Computed values

crystal; space group; case; method; remark; cell volume per atom [A^3/atom]; experimental value
Heusler NbCo2Al; Fm-3m, No. 225; under biaxial strain of +0.8% in the (001) plane; HSE06; -; 13.3; -
EuRuIrGe2; F222, No. 22; -; r2SCAN; -; 18.4; -
cubic strontium chloride; -; -; PBEsol; -; 27.5; volume = 28.23 Å³/atom (diffraction)
SrTiPt2Al; I-4m2; -; r2SCAN; -; 20.2; -
SnGe6C; P3m1, No. 156; -; PBEsol; -; 21.3; -
gamma-indium monoselenide; R3m, No. 160; -; optB88-vdW; -; 30.9; -
pyrite-type platinum dibismuthide; Pa-3, No. 205; -; N12; -; 25.6; volume = 25.09 Å³/atom (diffraction)
Nb2WSi6; C222, No. 21; -; optB88-vdW; -; 14.6; -
Li3Ti3Ir3SnSi2; Imm2, No. 44; under biaxial strain of +1.5% in the (100) plane; HSE06; -; 14.1; -
Zr6NiGa2; P-62m, No. 189; under an applied pressure of 2 GPa; r2SCAN; -; 19.6; -
GeTiO4; Cc, No. 9; -; r2SCAN; doubtful; 20.6; -
L12 CrPd3; -; [001] axis strained uniaxially by -1.5%; HSE06; doubtful; 15.0; -
MoW3N8; P-6m2, No. 187; -; HSE06; -; 9.3; -
BSi2P; I-42d, No. 122; -; PET-MAD-S 1.6+D3(BJ) (machine-learned potential); -; 14.9; -
InGaPAs; Pmm2, No. 25; -; rVV10; -; 25.4; -
CaBeSi; F-43m; -; PBEsol; -; 19.9; -
GeSc4STe6; P-3m1; -; rVV10; -; 28.6; -
Ta2TiCN2; Ama2, No. 40; -; HISS+SOC; -; 11.1; -
In4NAs3; P3m1, No. 156; under an applied pressure of 3 GPa; MACE-MPA-0 (machine-learned potential); -; 24.8; -
Ga8Sb5As3; I-4m2, No. 119; -; r2SCAN; -; 26.5; -
L12 Au3Ni; -; -; SOGGA; -; 15.2; -
W3MoSO7; Pm, No. 6; -; HSE06+D3(BJ); -; 11.9; -
Ba2CuS3; Immm, No. 71; -; SevenNet-l3i5 (machine-learned potential); -; 27.5; -
MgCd3SSe3; R3m, No. 160; under biaxial strain of +1% in the (0001) plane; r2SCAN; -; 27.6; -